{"compound": "orthorhombic GeSe", "system": "2D sheet, 1-layer", "method": "LDA", "electron affinity [eV]": 3.61, "experiment": "GeSe (Pnma): electron affinity 4.27 eV (ionisation energy less the band gap)"}
{"compound": "tetragonal In₃PAs₂", "space_group": "I-4m2", "system": "(100) facet, d_slab = 8.5 Å", "method": "PBEsol", "electron affinity [eV]": 4.06}
{"compound": "chalcopyrite AgGaS₂", "system": "(110) facet, d_slab = 4.1 Å", "method": "r2SCAN+D4", "electron affinity [eV]": 3.64}
{"compound": "monoclinic SnGeSeTe", "space_group": "P2₁/m", "system": "2D sheet, 4 ML", "method": "LDA", "electron affinity [eV]": 4.33}